Calculated properties

* C12H16CdN2S8 (C2/m): r2SCAN+D3(BJ) (remark: doubtful) directional harmonic mean hole mass ⟨1/m_h*⟩⁻¹ 3.084 mₑ
* InGa2TeSe2, atomically thin sheet, uniaxial strain ε_yy = +2%, y in-plane and ⊥ shortest lattice vector: GGA-PBEsol directional harmonic mean hole mass ⟨1/m_h*⟩⁻¹ 0.222 mₑ, energy relative to the unstrained structure 2.157 meV/atom, 2D uniaxial stress σ (positive in tension) 1.100 N/m
* Sn4TiS4Se6 (P3m1): rev-vdW-DF2 (remark: doubtful: the gap is so narrow that the bands may be inverted) directional harmonic mean hole mass ⟨1/m_h*⟩⁻¹ 1.026 mₑ
* GaAl4As4Sb (Imm2): r²SCAN directional harmonic mean hole mass ⟨1/m_h*⟩⁻¹ 0.247 mₑ
* MgZn2Cl6 (C2/m), biaxially strained by -1.5% in the (001) plane: HSE (remark: doubtful) directional harmonic mean hole mass ⟨1/m_h*⟩⁻¹ 1.036 mₑ
* chalcopyrite copper gallium ditelluride (I-42d), +1.5% [100] uniaxial strain: GLLB-SC directional harmonic mean hole mass ⟨1/m_h*⟩⁻¹ 0.157 mₑ [measured: CuGaTe2 (I-42d): hole mass 0.65 m_e (powder, doped, 300 K, density-of-states mass from measured Seebeck and Hall data)]
* In4AlP4Sb (Imm2): r²SCAN (remark: doubtful) directional harmonic mean hole mass ⟨1/m_h*⟩⁻¹ 0.186 mₑ
* hollandite titanium(IV) oxide: GGA-PBEsol (remark: doubtful) directional harmonic mean hole mass ⟨1/m_h*⟩⁻¹ 1.867 mₑ [measured: TiO2 (anatase, I41/amd): hole mass 0.8 m_e]
* CaPbTl2Se2Br2 (R3m), [0001]–[11-20] shear strain: +3.6%: rev-vdW-DF2 directional harmonic mean hole mass ⟨1/m_h*⟩⁻¹ 0.378 mₑ, energy relative to the unstrained structure 1.590 meV/atom, shear stress component 0.437 GPa
* C2P2O6Te2 (C2/c), at 6 GPa: r2SCAN+D3(BJ) directional harmonic mean hole mass ⟨1/m_h*⟩⁻¹ 0.371 mₑ
* NbOBr3 (Aem2), on the lattice of VOBr3: MS1 directional harmonic mean hole mass ⟨1/m_h*⟩⁻¹ 2.327 mₑ
* KTlCdHfS4 (I222): TASK (remark: doubtful) directional harmonic mean hole mass ⟨1/m_h*⟩⁻¹ 1.153 mₑ
* Ba2CuO2F (R-3m): r²SCAN (remark: doubtful) directional harmonic mean hole mass ⟨1/m_h*⟩⁻¹ 5.839 mₑ
* CdZn4Se3Te2 (Cm), biaxially strained by -0.8% in the (001) plane: DFT-LDA (remark: doubtful) directional harmonic mean hole mass ⟨1/m_h*⟩⁻¹ 0.153 mₑ
* InGa7Se7S (P3m1), at 3 GPa: DFT-LDA directional harmonic mean hole mass ⟨1/m_h*⟩⁻¹ 0.187 mₑ
* Sb4TeSe3Cl4 (P3m1), biaxially strained by -1.6% in the (0001) plane: rVV10 directional harmonic mean hole mass ⟨1/m_h*⟩⁻¹ 0.730 mₑ, energy relative to the unstrained structure 2.918 meV/atom, mean in-plane stress (negative in compression) -1.018 GPa
* SiGeS4 (I-4): r²SCAN directional harmonic mean hole mass ⟨1/m_h*⟩⁻¹ 1.213 mₑ
* GaAl3P4 (Amm2): r²SCAN directional harmonic mean hole mass ⟨1/m_h*⟩⁻¹ 0.322 mₑ
* C8H6N2S6 (P21/c), at 0.5 GPa: DFT-LDA directional harmonic mean hole mass ⟨1/m_h*⟩⁻¹ 1.028 mₑ
* HfGeN2O (Cc): r²SCAN (remark: doubtful) directional harmonic mean hole mass ⟨1/m_h*⟩⁻¹ 2.992 mₑ
* CsMg3ZnPAs2 (Pmm2), -0.5% biaxial strain in the (010) plane: r²SCAN directional harmonic mean hole mass ⟨1/m_h*⟩⁻¹ 0.457 mₑ, median of the energy distribution of optical transitions 4.429 eV, energy relative to the unstrained structure 0.381 meV/atom, mean in-plane stress (negative in compression) -0.417 GPa
* delafossite silver aluminium oxide (R-3m): DFT-LDA (remark: doubtful) directional harmonic mean hole mass ⟨1/m_h*⟩⁻¹ 1.128 mₑ
* Ba3Sb2P4 (C2/c): r²SCAN directional harmonic mean hole mass ⟨1/m_h*⟩⁻¹ 0.456 mₑ
* alpha-tungstia (P4/nmm): GLLB-SC (remark: doubtful) directional harmonic mean hole mass ⟨1/m_h*⟩⁻¹ 1.212 mₑ
* C2H3P5O2 (P212121): DFT-LDA directional harmonic mean hole mass ⟨1/m_h*⟩⁻¹ 1.963 mₑ
* BeCdHgSe3 (Cm): DFT-LDA directional harmonic mean hole mass ⟨1/m_h*⟩⁻¹ 0.116 mₑ
* C16H24Br4CuN2 (C2): r²SCAN (remark: doubtful) directional harmonic mean hole mass ⟨1/m_h*⟩⁻¹ 5.886 mₑ
* Be2Zn3Se2Te3 (R3m): MGGAC directional harmonic mean hole mass ⟨1/m_h*⟩⁻¹ 0.377 mₑ
* Y4LaIn3O12 (P-1): r²SCAN (remark: doubtful) directional harmonic mean hole mass ⟨1/m_h*⟩⁻¹ 2.204 mₑ
* InAl3P2SbAs (Cm), biaxially strained by +1% in the (100) plane: optPBE-vdW directional harmonic mean hole mass ⟨1/m_h*⟩⁻¹ 0.228 mₑ
* C4H16Cl6N2Pt (Immm), -1.6% [100] uniaxial strain: HSE06+D3(BJ) (remark: doubtful) directional harmonic mean hole mass ⟨1/m_h*⟩⁻¹ 5.427 mₑ
* B7As3Sb4 (R3), biaxially strained by -2.4% in the (0001) plane: mTASK directional harmonic mean hole mass ⟨1/m_h*⟩⁻¹ 0.192 mₑ